Calculated properties

crystal  space group  experimental value  theory  result
scandium indium gallium nitride Sc2InGaN4  R-3m  -  PET-OMAD-S (machine-learned potential)  single-crystal elastic constant C44 73.47 GPa; VRH Poisson's ratio 0.305; longitudinal sound velocity vl (polycrystalline) 7.122 km/s; transverse wave speed cT in a polycrystalline solid 3.772 km/s; Debye temperature from elastic wave velocities 563.4 K
In3BSb4  I-42m  -  MACE-MPA-0 (machine-learned potential)  single-crystal elastic constant C44 25.49 GPa; VRH Poisson's ratio 0.335; empirical-model Hv 2.708 GPa; longitudinal sound velocity vl (polycrystalline) 3.572 km/s; transverse wave speed cT in a polycrystalline solid 1.781 km/s; Debye temperature from elastic wave velocities 189.6 K
Mg-Ag-Zn compound Mg3AgZn2  P4/mmm  -  PET-MAD-S 1.6 (machine-learned potential)  single-crystal elastic constant C44 56.32 GPa; VRH Poisson's ratio 0.287
AgCuAl6  P4/mmm  -  PET-MAD-S 1.6 (machine-learned potential)  single-crystal elastic constant C44 33.98 GPa; VRH Poisson's ratio 0.325; longitudinal sound velocity vl (polycrystalline) 5.724 km/s; transverse wave speed cT in a polycrystalline solid 2.916 km/s; Debye temperature from elastic wave velocities 391.8 K
ZnCd3At8  P-3m1  -  PET-MAD-S 1.6+D3(BJ) (machine-learned potential)  single-crystal elastic constant C44 7.07 GPa; ω_max(Γ) of the simulation cell 134.3 cm^-1; mixing enthalpy with respect to P-3m1 CdAt2 and P-3m1 ZnAt2 3.224 meV atom⁻¹; VRH Poisson's ratio 0.298
Hf2TiN  P63/mmc  -  SevenNet-0 (machine-learned potential)  single-crystal elastic constant C44 26.16 GPa; VRH Poisson's ratio 0.366; longitudinal sound velocity vl (polycrystalline) 4.225 km/s; transverse wave speed cT in a polycrystalline solid 1.943 km/s; Debye temperature from elastic wave velocities 257.0 K
Sr2CaO2ClBr  I4mm  -  MACE-MPA-0 (machine-learned potential)  single-crystal elastic constant C44 10.05 GPa; VRH Poisson's ratio 0.294; longitudinal sound velocity vl (polycrystalline) 4.531 km/s; transverse wave speed cT in a polycrystalline solid 2.446 km/s; Debye temperature from elastic wave velocities 291.0 K
lithium yttrium telluride LiYTe2  P4/mmm  -  PET-OMat-S (machine-learned potential)  single-crystal elastic constant C44 16.06 GPa; VRH Poisson's ratio 0.264; longitudinal sound velocity vl (polycrystalline) 3.864 km/s; transverse wave speed cT in a polycrystalline solid 2.189 km/s; Debye temperature from elastic wave velocities 236.5 K
Li-Ni compound Li5Ni  P-62m  -  MACE-MPA-0 (machine-learned potential)  single-crystal elastic constant C44 10.84 GPa; VRH Poisson's ratio 0.350; longitudinal sound velocity vl (polycrystalline) 4.847 km/s; transverse wave speed cT in a polycrystalline solid 2.329 km/s; Debye temperature from elastic wave velocities 310.8 K
CaCuSiGe2  I4mm  -  PET-OMat-S (machine-learned potential)  single-crystal elastic constant C44 35.69 GPa; VRH Poisson's ratio 0.372
Y3SbBi2  P-3m1  -  MACE-MPA-0 (machine-learned potential)  single-crystal elastic constant C44 43.40 GPa; VRH Poisson's ratio 0.255; longitudinal sound velocity vl (polycrystalline) 3.657 km/s; transverse wave speed cT in a polycrystalline solid 2.097 km/s; Debye temperature from elastic wave velocities 220.0 K
HfSn3S6Se2  R-3m  -  PET-MAD-S 1.6 (machine-learned potential)  single-crystal elastic constant C44 24.94 GPa; VRH Poisson's ratio 0.249; longitudinal sound velocity vl (polycrystalline) 3.949 km/s; transverse wave speed cT in a polycrystalline solid 2.282 km/s; Debye temperature from elastic wave velocities 259.9 K
YTi5Al4  P4/mmm  -  PET-OMat-S (machine-learned potential)  single-crystal elastic constant C44 72.81 GPa; VRH Poisson's ratio 0.269; longitudinal sound velocity vl (polycrystalline) 6.271 km/s; transverse wave speed cT in a polycrystalline solid 3.527 km/s; Debye temperature from elastic wave velocities 449.2 K
InAlBAs3  P3m1  -  MACE-MPA-0 (machine-learned potential)  single-crystal elastic constant C44 22.41 GPa; VRH Poisson's ratio 0.335; empirical-model Hv 3.875 GPa; longitudinal sound velocity vl (polycrystalline) 4.700 km/s; transverse wave speed cT in a polycrystalline solid 2.342 km/s; Debye temperature from elastic wave velocities 277.8 K
In3GaP2Sb2  R3m  -  DFT-HSE06  single-crystal elastic constant C44 26.72 GPa; VRH Poisson's ratio 0.269; empirical-model Hv 4.684 GPa; longitudinal sound velocity vl (polycrystalline) 4.343 km/s; transverse wave speed cT in a polycrystalline solid 2.440 km/s; Debye temperature from elastic wave velocities 264.1 K
vanadium gallium carbide V2GaC  R3m  -  MACE-MPA-0 (machine-learned potential)  single-crystal elastic constant C44 87.79 GPa; VRH Poisson's ratio 0.281; longitudinal sound velocity vl (polycrystalline) 6.577 km/s; transverse wave speed cT in a polycrystalline solid 3.627 km/s; Debye temperature from elastic wave velocities 525.6 K
KNaCdS2  I-4m2  -  DFT-PBEsol  single-crystal elastic constant C44 -2.45 GPa
TaIrSi  F-43m  -  BEEF-vdW  single-crystal elastic constant C44 103.5 GPa; VRH Poisson's ratio 0.326; longitudinal sound velocity vl (polycrystalline) 5.030 km/s; transverse wave speed cT in a polycrystalline solid 2.554 km/s; Debye temperature from elastic wave velocities 327.9 K
RbSnInBr6  P312  -  DFT-r2SCAN  single-crystal elastic constant C44 5.63 GPa; ω_max(Γ) of the simulation cell 177.0 cm^-1; VRH Poisson's ratio 0.373; longitudinal sound velocity vl (polycrystalline) 2.075 km/s; transverse wave speed cT in a polycrystalline solid 0.935 km/s; Debye temperature from elastic wave velocities 92.38 K
La-Pd-In-Ga compound LaPdInGa2  I-4m2  -  SevenNet-l3i5 (machine-learned potential)  single-crystal elastic constant C44 27.06 GPa; VRH Poisson's ratio 0.367; longitudinal sound velocity vl (polycrystalline) 3.815 km/s; transverse wave speed cT in a polycrystalline solid 1.747 km/s; Debye temperature from elastic wave velocities 211.2 K
potassium gold sulfide KAuS2  P4/mbm  -  SevenNet-0 (machine-learned potential)  single-crystal elastic constant C44 3.96 GPa; ω_max(Γ) of the simulation cell 308.2 cm^-1; VRH Poisson's ratio 0.311; longitudinal sound velocity vl (polycrystalline) 2.337 km/s; transverse wave speed cT in a polycrystalline solid 1.224 km/s; Debye temperature from elastic wave velocities 137.8 K
Ca3STe2  I4/mmm  -  PET-OMat-S (machine-learned potential)  single-crystal elastic constant C44 20.95 GPa; VRH Poisson's ratio 0.231; longitudinal sound velocity vl (polycrystalline) 4.454 km/s; transverse wave speed cT in a polycrystalline solid 2.636 km/s; Debye temperature from elastic wave velocities 280.5 K
scandium sodium telluride ScNaTe2  R3m  -  SevenNet-0 (machine-learned potential)  single-crystal elastic constant C44 1.87 GPa; VRH Poisson's ratio 0.389
Cd3Zn3S2Te4  P3m1  -  DFT-PBEsol  single-crystal elastic constant C44 14.64 GPa; VRH Poisson's ratio 0.344; longitudinal sound velocity vl (polycrystalline) 3.623 km/s; transverse wave speed cT in a polycrystalline solid 1.766 km/s; Debye temperature from elastic wave velocities 194.9 K
MnCo5Sb  P4/mmm  -  DFT-PBEsol  single-crystal elastic constant C44 112.5 GPa; VRH Poisson's ratio 0.272; longitudinal sound velocity vl (polycrystalline) 5.976 km/s; transverse wave speed cT in a polycrystalline solid 3.342 km/s; Debye temperature from elastic wave velocities 482.0 K
Zr6Si2P  P-62m  -  PET-MAD-S 1.6 (machine-learned potential)  single-crystal elastic constant C44 74.73 GPa; VRH Poisson's ratio 0.274; longitudinal sound velocity vl (polycrystalline) 5.675 km/s; transverse wave speed cT in a polycrystalline solid 3.165 km/s; Debye temperature from elastic wave velocities 389.6 K
AlB2-type magnesium diboride  P6/mmm  Poisson's ratio 0.181 (ceramic, resonant ultrasound spectroscopy), Debye temperature 750 K (calorimetric, from zero-field background analysis, specific heat)  PET-OMAD-S (machine-learned potential)  single-crystal elastic constant C44 67.90 GPa; ω_max(Γ) of the simulation cell 774.3 cm^-1; VRH Poisson's ratio 0.185; longitudinal sound velocity vl (polycrystalline) 10.84 km/s; transverse wave speed cT in a polycrystalline solid 6.740 km/s; Debye temperature from elastic wave velocities 1045 K
sodium uranium oxide Na3UO4  I4/mmm  -  MACE-MPA-0 (machine-learned potential)  single-crystal elastic constant C44 46.36 GPa; VRH Poisson's ratio 0.235; longitudinal sound velocity vl (polycrystalline) 4.768 km/s; transverse wave speed cT in a polycrystalline solid 2.806 km/s; Debye temperature from elastic wave velocities 384.6 K
BaRhSiO6  P312  -  DFT-HSE06  single-crystal elastic constant C44 37.49 GPa; maximum site-projected spin moment 1.301 μ_B; VRH Poisson's ratio 0.319; longitudinal sound velocity vl (polycrystalline) 5.988 km/s; transverse wave speed cT in a polycrystalline solid 3.085 km/s; Debye temperature from elastic wave velocities 430.8 K
Ta-Ru-Ga compound TaRu3Ga2  P4/mmm  -  HISS  single-crystal elastic constant C44 113.2 GPa; VRH Poisson's ratio 0.278; longitudinal sound velocity vl (polycrystalline) 5.964 km/s; transverse wave speed cT in a polycrystalline solid 3.309 km/s; Debye temperature from elastic wave velocities 454.8 K
Cs3OI  Pm-3m  -  N12  single-crystal elastic constant C44 7.97 GPa; VRH Poisson's ratio 0.247; longitudinal sound velocity vl (polycrystalline) 2.449 km/s; transverse wave speed cT in a polycrystalline solid 1.420 km/s; Debye temperature from elastic wave velocities 136.2 K
Rb3AgTe  P63/m  -  SevenNet-l3i5 (machine-learned potential)  single-crystal elastic constant C44 4.37 GPa; VRH Poisson's ratio 0.421